First-principles data

| compound | symmetry | case | method | remark | volume [Å³/atom] | lab value |
|---|---|---|---|---|---|---|
| ordered Hf₀.₃₇₅Ti₀.₆₂₅Si | Pmm2 | - | SevenNet-0 (machine-learned potential) | doubtful: it relaxed to a cell whose proportions differ from the given one's by over 8% | 16 | - |
| Hg4ZnSe5 | R3m | - | LAK | - | 30 | - |
| ordered Si₀.₅Ge₀.₅ | Cm | -1.5% axial strain in the [100] direction | PBEsol | - | 23 | - |
| B₂C₆Mn₆Ta₇ | P6/m | - | PBE | - | 11 | - |
| SSe₂TeZn₄ | Aem2 | - | PBE | - | 24 | - |
| HfNbO₆Sr₂ | I4/m | (100)-plane biaxial strain: -2.25% | PET-OMat-S (machine-learned potential) | - | 13 | - |
| InGa2AlSb4 | Cm | - | LDA | - | 30 | - |
| fcc Cu | - | at a pressure of 7.5 GPa | PBE+D3(BJ) | - | 11 | Cu (Fm-3m) at ambient pressure: volume = 11.79 Å³/atom (293 K, diffraction) |
| BInNSb | P3m1 | - | LDA | - | 16 | - |
| B2 MnNi | Pm-3m | - | PBEsol | - | 12 | volume = 13.23 Å³/atom (diffraction) |
| ε-FeSi | P213 | - | PBEsol | - | 11 | - |
| cubic CNb | - | - | PBE | - | 11 | volume = 11.16 Å³/atom (diffraction) |
| ClHg₂P | P3m1 | - | LDA | - | 27 | - |
| SSeSn | P2/m | +3% axial strain in the [001] direction | SevenNet-l3i5+D3(BJ) (machine-learned potential) | - | 25 | - |
| PbSb2O6-type O₆Sb₂Sr | P-31m | (0001)-plane biaxial strain: -3.6% | RPBE | - | 15 | unstrained O6Sb2Sr (P-31m): volume = 14.35 Å³/atom (294 K, diffraction) |
| ThIr2Si2 | P4/nmm | - | r²SCAN | - | 17 | - |
| MgScGaC2 | P-4m2 | - | r²SCAN | - | 15 | - |
| theta-CuGa₂ | P4/mmm | - | LDA | - | 16 | volume = 15.59 Å³/atom (diffraction) |
| cubic perovskite AlO₃Y | - | - | PBE | - | 10 | AlO3Y (P63/mmc): volume = 12.34 Å³/atom (diffraction) |
| O₃PbSn | Amm2 | (010)-plane biaxial strain: +2.25% | PET-MAD-S 1.6 (machine-learned potential) | - | 14 | unstrained O3PbSn (Fd-3m): volume = 15.39 Å³/atom (diffraction) |
| ordered Sn₀.₁₂₅Si₀.₃₇₅Ge₀.₅ | Amm2 | - | MACE-MPA-0 (machine-learned potential) | - | 23 | - |
| O₂Ru | P4₂/mnm | - | GFN1-xTB (tight binding) | - | 11 | volume = 10.46 Å³/atom (diffraction) |
| ordered Sn₀.₅Si₀.₅O₂ | I-4 | (110)-plane biaxial strain: +1% | PBE+D3(BJ) | - | 17 | - |
| anatase HfO₂ | - | - | PBE | - | 14 | HfO2 (P21/c): volume = 11.53 Å³/atom (diffraction) |
| ordered Ga₀.₇₅Al₀.₂₅ | I4/mmm | - | PET-OMat-S (machine-learned potential) | - | 18 | - |
| AsGaInSb | Pmm2 | (001)-plane biaxial strain: -3% | PET-MAD-S 1.6 (machine-learned potential) | - | 28 | - |
| CdCuMgO₃ | P3m1 | - | PBEsol | - | 13 | - |
| GeO₄Ti | F-43m | - | r²SCAN | - | 23 | - |
| CdInO₄Sc | R3m | at a pressure of 7.5 GPa | r²SCAN | - | 13 | - |
| CaCl2-type Br₂Ca | Pnnm | - | PET-OMAD-S (machine-learned potential) | - | 32 | volume = 32.74 Å³/atom (diffraction) |
| Bi₂O₈SbV | I-4 | - | PBEsol | - | 13 | - |
| alpha-MnSe | Fm-3m | - | PBE | not the ground state | 20 | volume = 20.66 Å³/atom (diffraction) |